Computed values

AlGa₃BSb₅ in Imm2
functional: DFT-PBEsol
elastic Debye temperature θD: 274.5 K

Zn₂Si₂P₂SbAs in C2
functional: DFT (LDA)
bulk elastic modulus: 81 GPa

InTi₄N₂S in P6̄m2
functional: DFT-PBEsol
wavenumber of the lowest-lying optical phonon at the Brillouin zone centre (negative if imaginary): 81.01 cm^-1
ab-plane electron-phonon resistivity at 300 K: 22.44 micro-ohm cm
300 K lattice-scattering resistivity along c: 42.92 micro-ohm cm
electron-phonon coupling constant λ: 0.346
conduction-electron mean free path at 300 K: 5.959 nm

lithium hexafluoroplumbate (Li₂PbF₆) in P3̄1m
functional: SevenNet-0 (machine-learned potential)
remark: without LO-TO splitting
ω_max(Γ): 446 cm^-1

CrTaC in P3m1, biaxial ε∥ = +0.75%, (112̄0) plane
functional: DFT-r2SCAN
V/N: 11.9 Å³ per atom

Cu2MnGeSe3Te in Cm
functional: optB86b-vdW
remark: doubtful: it includes the strain energy of another functional's geometry
formation energy per atom: -0.18 eV/atom

NiPtCu8 in P4/m
functional: optB86b-vdW
electronic density of states near the Fermi level (within about 0.4 eV): 0.455 states/eV per atom

Pd₂RbCs₃Se₄ in C2
functional: PET-OMAD-S+D3(BJ) (machine-learned potential)
bulk elastic modulus: 34 GPa

Lu2Si2O7 in C2/m
functional: r2SCAN-L
V/N: 12.6 Å³ per atom
experiment: volume = 12.51 Å³/atom (293 K, diffraction)

ZrScMg in P4/nmm
functional: DFT-r2SCAN
ab-plane electron-phonon resistivity at 300 K: 32.48 micro-ohm cm
300 K lattice-scattering resistivity along c: 112.8 micro-ohm cm
electron-phonon coupling constant λ: 0.500
conduction-electron mean free path at 300 K: 6.812 nm

Zr₃CdN in Pmmm
functional: MACE-MPA-0 (machine-learned potential)
formation energy per atom: -0.80 eV/atom

rock-salt BaTe in Fm-3m, +1.5% biaxial strain in the (110) plane
functional: DFT-PBEsol
density: 5.148 g/cc
average nearest-neighbour interatomic distance: 3.481 angstrom
shortest Ba–X distance (X in the first shell): 3.481 angstrom
distance from Ba to its farthest first-shell neighbor: 3.527 angstrom
strain along the (110) plane normal: -1.120 %
experiment: unstrained BaTe (Fm-3m): density = 5.13 g/cm³ (298 K)

Ru2CoPtNi2Al6 in I4mm
functional: SevenNet-0 (machine-learned potential)
V/N: 13.0 Å³ per atom

Ga₄V₂Mg in I4/mmm
functional: PBEsol+DMFT
largest lasting magnetic moment of any d shell in the paramagnetic regime: 0.547 μB
maximum equal-time d-shell moment: 1.982 μB
mass enhancement m*/m: 1.588

Al2Te5 in Cmc21, +2% biaxial strain in the (001) plane, other dimensions held
functional: optB88-vdW
theoretical smallest direct gap: 1.108 eV

CdSiN₂ in I4̄2d, biaxial ε∥ = -1.2%, (001) plane
functional: DFT-PBEsol
wavenumber of the lowest-lying optical phonon at the Brillouin zone centre (negative if imaginary): 127.0 cm^-1
direction-averaged optical dielectric constant: 5.764
directionally averaged long-wavelength refractive index: 2.401
birefringence (ne − no): -0.069